| Formula | Space group | Case | measured | Theory | Remark | Result |
|---|---|---|---|---|---|---|
| Cu2HgSiS4 | Pc | - | - | vdW-DF-cx | - | effective mass of electrons 0.16 mₑ |
| D022 VAl3 | I4/mmm | +1.6% uniaxial strain along [100] | - | MACE-MPA-0 (machine-learned potential) | - | lowest zone-centre optic mode frequency (negative when imaginary) 193.5 cm^-1 |
| ScAl2Si | I-4m2, No. 119 | - | - | MACE-MPA-0 (machine-learned potential) | - | C11 79.03 GPa; C12 161.9 GPa; C13 41.01 GPa; C33 169.6 GPa; C44 70.94 GPa |
| HfRu2Cd | P4/mmm | - | - | PET-OMat-S (machine-learned potential) | without LO-TO splitting | highest phonon wavenumber at q = 0 (without LO–TO splitting) 228 cm^-1 |
| HfRu3B | Pm-3m, No. 221 | - | - | DFT-LDA | - | formation energy from the elements -0.45 eV/atom |
| Na2Li2SnO4 | C2/m, No. 12 | - | - | TM | doubtful: the cell isn't fully relaxed | calculated band gap 2.07 eV |
| Cu2ZnGeS3Te | Cm, No. 8 | +4.5% shear deformation between [001] and [010] | - | N12 | - | E(ε) − E(0) 4.751 meV/atom; σ_shear 1.675 GPa |
| Ti2NbCu6 | P6/mmm, No. 191 | - | - | HSE | - | DOS within ~0.2 eV of EF 0.432 states/eV per atom |
| YNi3Cu2 | P6/mmm | - | - | SevenNet-l3i5 (machine-learned potential) | - | C44 40.66 GPa; Poisson's ratio (Voigt–Reuss–Hill average) 0.336; longitudinal sound velocity vl (polycrystalline) 5.091 km/s; vt (polycrystal) 2.533 km/s; θD^el 350.7 K |
| r-BN | R3m | at 3 GPa | BN (3-layer polytype, R3m) at ambient pressure: optical gap = 5.95 eV (8 K, micro-photoluminescence) | HSE | - | calculated band gap 5.23 eV |
| TaNbCu3Al3 | P4mm | - | - | HSE | - | lowest zone-centre optic mode frequency (negative when imaginary) 110.7 cm^-1 |
| TiW3CN3 | Amm2 | - | - | r²SCAN | - | bulk resistivity at room temperature 27.4 μΩ·cm |
| SrZnOS (strontium zinc oxysulfide) | P63mc, No. 186 | lattice fixed to that of BaZnOS | - | DFT-LDA | - | calculated direct band gap 1.888 eV |
| ordered Rb2Te0.5Se0.5 | P4/mmm, No. 123 | - | - | vdW-DF-cx | without LO-TO splitting | highest phonon wavenumber at q = 0 (without LO–TO splitting) 107 cm^-1 |
| NaCdP | F-43m, No. 216 | - | - | LC-ωPBE | - | calculated direct band gap 5.417 eV |
| ZnRu2B2 | P4/mbm, No. 127 | lattice fixed to that of MgRu2B2 | - | GGA-PBEsol | - | DOS within ~0.2 eV of EF 0.391 states/eV per atom |
| LaPO4 (lanthanum phosphate) | I41/a, No. 88 | lattice fixed to that of LaAsO4 | unstrained LaPO4 (P21/c): band gap = 8.7 eV | DD-RSH-CAM | - | calculated direct band gap 8.518 eV |
| ferruccite (sodium tetrafluoroborate) | Cmcm, No. 63 | pressure: 1.5 GPa | - | DFT-LDA | - | calculated band gap 7.82 eV |
| zinc-blende ZnSe | - | - | volume = 22.55 Å³/atom (diffraction) | r²SCAN | - | atomic volume 22.7 Å^3/atom |
| CsIF2 | P63/mmc, No. 194 | - | - | DD-r2SCANH+SOC | - | calculated direct band gap 6.049 eV |
| VGe | P213, No. 198 | - | - | rSCAN | - | DOS within ~0.2 eV of EF 0.486 states/eV per atom |
| Zr2In2N | R-3m, No. 166 | - | - | GGA-PBEsol | - | lowest zone-centre optic mode frequency (negative when imaginary) 53.37 cm^-1; ρab (phonon-limited, 300 K) 23.64 μΩ·cm; c-axis resistivity due to electron-phonon scattering at 300 K 49.34 μΩ·cm; total EPC strength λ 0.422; conduction-electron mean free path at 300 K 6.559 nm |
| ZnC4H4Se2S2 | C2, No. 5 | - | - | GGA-PBEsol | - | vt (polycrystal) 1.856 km/s; θD^el 238.0 K |
| Li2SiSeS2 | Cc, No. 9 | - | - | r²SCAN | - | formation energy from the elements -1.16 eV/atom |
| ordered InBr0.6I0.4 | C2/m, No. 12 | - | - | GGA-PBEsol | - | mh* (harmonic average over directions) 0.262 mₑ; Voigt–Reuss–Hill shear modulus 4.37 GPa; isotropic Young's modulus in the Voigt–Reuss–Hill (VRH) scheme 11.99 GPa; maximum zone-centre vibrational frequency of the computational cell 94.21 cm^-1; Poisson's ratio (Voigt–Reuss–Hill average) 0.370; longitudinal sound velocity vl (polycrystalline) 2.077 km/s |
| W2VC2Si | Cm, No. 8 | - | - | GGA-PBEsol | - | atomic volume 11.3 Å^3/atom |
| VNi | Cmmm, No. 65 | - | - | WC | - | atomic volume 11.7 Å^3/atom |
| RbK2NaCl4 | P2/m | - | - | HSE | - | vt (polycrystal) 2.081 km/s; θD^el 219.5 K |
| Cs2AuI | P4/mmm, No. 123 | - | - | SevenNet-l3i5 (machine-learned potential) | - | formation energy from the elements -0.96 eV/atom |
| ScRuCoP2 | I-4m2, No. 119 | - | - | HSE | doubtful: it includes the strain energy of another functional's geometry | formation energy from the elements -0.99 eV/atom |
| MgTiAuCu | F-43m, No. 216 | - | - | GGA-PBEsol | - | lowest zone-centre optic mode frequency (negative when imaginary) 91.97 cm^-1; total EPC strength λ 0.354; conduction-electron mean free path at 300 K 4.867 nm |
| SrCoO6Cl | P312, No. 149 | - | - | PET-OMat-S (machine-learned potential) | - | lowest zone-centre optic mode frequency (negative when imaginary) 108.0 cm^-1 |